DFT results

Within PET-OMAD-S (machine-learned potential), B4 Mo1 Nb1 Re1 V1 (Cm, monoclinic) (superlattice period 1 + 1) is found to have a bulk modulus of 275 GPa.

Within PET-OMAD-S (machine-learned potential), Cd1 Mg1 Se1 Te1 (P4mm, tetragonal) (superlattice period 2 + 2) is found to have a bulk modulus of 55 GPa.

Within SevenNet-l3i5 (machine-learned potential), MgZnC (R-3m) (4 + 4 superlattice) is found to have a bulk modulus of 118 GPa.

Within HSE06, Au2 Sc1 Ti1 (Pmm2, orthorhombic) (superlattice period 1 + 1) is found to have a bulk modulus of 119 GPa.

Within PET-OMat-S (machine-learned potential), Ir1 Mo1 Pt5 W1 (Amm2, orthorhombic) (superlattice period 1 + 1) is found to have a bulk modulus of 272 GPa.

Within PET-OMat-S (machine-learned potential), Al1 Ga1 La2 Mg2 Y2 (Pma2, orthorhombic) (superlattice period 2 + 2) is found to have a bulk modulus of 42 GPa.

Measurements on HgS (cinnabar) find a bulk modulus of 19.4 GPa (isothermal, powder XRD). β-HgS (F-43m) was studied in CHGNet 0.3.0 (machine-learned potential), where its bulk modulus equals 59 GPa.

Experimentally, InP (Fm-3m) has a bulk modulus of 130 GPa (NaCl, high-pressure phase, extrapolated to zero pressure, ADXD). rock-salt indium(III) phosphide (Fm-3m, cubic) was studied in SOGGA, where its bulk modulus equals 90 GPa.

B1 C1 Cr4 (P4/mbm, tetragonal) (superlattice period 2 + 2) was studied in SevenNet-0 (machine-learned potential), where its bulk modulus equals 355 GPa.

WFePt2 (P4/mmm) was studied in PBEsol, where its bulk modulus equals 267 GPa.

Within SevenNet-l3i5 (machine-learned potential), Fe4 Hf1 Zn1 (F-43m, cubic) is found to have a bulk modulus of 168 GPa.

Nb2 Pd3 Pt3 (Pmmn, orthorhombic) (superlattice period 2 + 2) was studied in MACE-MPA-0 (machine-learned potential), where its bulk modulus equals 235 GPa.

Within MACE-MPA-0 (machine-learned potential), Sc4Ir2CoNi (R-3m) (1 + 1 superlattice) is found to have a bulk modulus of 140 GPa.

Co2 Ir3 Zn3 (Pmmn, orthorhombic) (superlattice period 2 + 2) was studied in MACE-MPA-0 (machine-learned potential), where its bulk modulus equals 185 GPa.

Within PET-OMat-S (machine-learned potential), ScInTe2 (P-3m1) (1 + 1 superlattice) is found to have a bulk modulus of 32 GPa.

Pb1 Pt5 (Cmmm, orthorhombic) was studied in PET-OMat-S (machine-learned potential), where its bulk modulus equals 184 GPa.

Within SevenNet-0 (machine-learned potential), Co4 Nb1 Ti1 (Pmma, orthorhombic) (superlattice period 2 + 2) is found to have a bulk modulus of 187 GPa.

Au1 Ge1 La2 Si1 Zn1 (P3m1, trigonal) (superlattice period 2 + 2) was studied in PET-MAD-S 1.6 (machine-learned potential), where its bulk modulus equals 73 GPa.

B4 Nb1 Ta1 (P6/mmm, hexagonal) (superlattice period 1 + 1) was studied in r2SCAN, where its bulk modulus equals 306 GPa.

Co1 Fe1 Ir2 (P4/mmm, tetragonal) was studied in r2SCAN+rVV10 (remark: doubtful), where its bulk modulus equals 175 GPa.

Within PBEsol, Ga2 O8 P1 V1 (P-4, tetragonal) (superlattice period 1 + 1) is found to have a bulk modulus of 16 GPa.

In experiments on TaV2 (Fd-3m), the bulk modulus is 194 GPa (resonant ultrasound spectroscopy). C15 TaV2 was studied in HSE06, where its bulk modulus equals 220 GPa.

Experiment gives Bi2O3 (alpha, monoclinic, P21/c) a bulk modulus of 85.4 GPa (powder, 300 K, high-pressure synchrotron XRD). Within PBEsol, bismuth(III) oxide (P-3m1, trigonal) is found to have a bulk modulus of 126 GPa.

Within MACE-MPA-0 (machine-learned potential), CrMoAs4 (P-6m2) (1 + 1 superlattice) (remark: doubtful: it relaxed to a cell whose proportions differ from the given one's by over 8%) is found to have a bulk modulus of 92 GPa.

Within PBEsol, Ag2 As1 Ca1 P1 Sr1 (P3m1, trigonal) (superlattice period 1 + 1) is found to have a bulk modulus of 62 GPa.

In1 K2 O4 Sc1 (P-6m2, hexagonal) (superlattice period 2 + 2) was studied in SevenNet-0 (machine-learned potential), where its bulk modulus equals 91 GPa.

Within PBEsol, Pd2 S1 (P63/mmc, hexagonal) is found to have a bulk modulus of 157 GPa.

Pb2 S1 Se1 Sn2 Te2 (R-3m, rhombohedral) (superlattice period 4 + 4) was studied in PET-MAD-S 1.6 (machine-learned potential), where its bulk modulus equals 44 GPa.

Ta6AlGa (Amm2) (1 + 1 superlattice) was studied in PET-OMAD-S (machine-learned potential), where its bulk modulus equals 176 GPa.

NbVFe (Pmmn) (2 + 2 superlattice) was studied in LDA, where its bulk modulus equals 236 GPa.

B2 Ir1 Rh1 Sr1 (F222, orthorhombic) (superlattice period 1 + 1) was studied in SevenNet-l3i5 (machine-learned potential), where its bulk modulus equals 145 GPa.

Within PET-OMat-S (machine-learned potential), Pd2 Pt2 V1 (P4/m, tetragonal) (superlattice period 1 + 1) is found to have a bulk modulus of 208 GPa.